Within DFT (PBE), Sn3SiGe2 (Imm2, orthorhombic) is found to have a cell volume per atom of 29.4 Å3/atom.

Within DFT (r2SCAN), Sn (P63/mmc) is found to have a cell volume per atom of 35.3 Å3/atom. Experiment gives Sn (I41/amd) a volume of 27.05 Å³/atom (diffraction).

NiWO4 (P2/c) (-1.5% uniaxial strain along [001]) was studied in DFT (PBEsol), where its cell volume per atom equals 10.3 Å3/atom. As measured, unstrained NiWO4 (P2/c) has a volume of 10.65 Å³/atom (diffraction).

Within DFT (PBEsol), CoAl3 (P4/mmm, tetragonal) (biaxially strained by +1.6% in the (001) plane) is found to have a cell volume per atom of 14.1 Å3/atom.

Within PBE+D3(BJ), VPtTe4 (P2/m, monoclinic) (biaxially strained by -1% in the (001) plane) is found to have a cell volume per atom of 24.3 Å3/atom.

WCo3PtNi3 (P-4m2, tetragonal) (uniaxially strained by -2% along [110]) was studied in DFT (PBEsol), where its cell volume per atom equals 11.4 Å3/atom.

ordered TiSi0.5Ge0.5 (C2/m, monoclinic) (biaxially strained by -1.2% in the (010) plane) was studied in DFT (PBEsol), where its cell volume per atom equals 14.7 Å3/atom.

Within DFT (PBE), In3AsSb2 (P3m1) is found to have a cell volume per atom of 34.2 Å3/atom.

Within MACE-MPA-0 (machine-learned potential), Ti2AlN3 (P-3m1) (at 8 GPa) is found to have a cell volume per atom of 8.9 Å3/atom.

Within rigid-ion Morse (force field), MgZn2O3 (P3m1) (+2.25% biaxial strain in the (0001) plane) is found to have a cell volume per atom of 11.8 Å3/atom.

Within GFN1-xTB (tight binding), InGa5N6 (Cm, monoclinic) (biaxially strained by -1% in the (001) plane) is found to have a cell volume per atom of 13.4 Å3/atom.

Within DFT (PBEsol), BaMn2P2 (I4/mmm, tetragonal) (remark: not the ground state) is found to have a cell volume per atom of 18.4 Å3/atom. Experimentally, it has a volume of 21.29 Å³/atom (diffraction).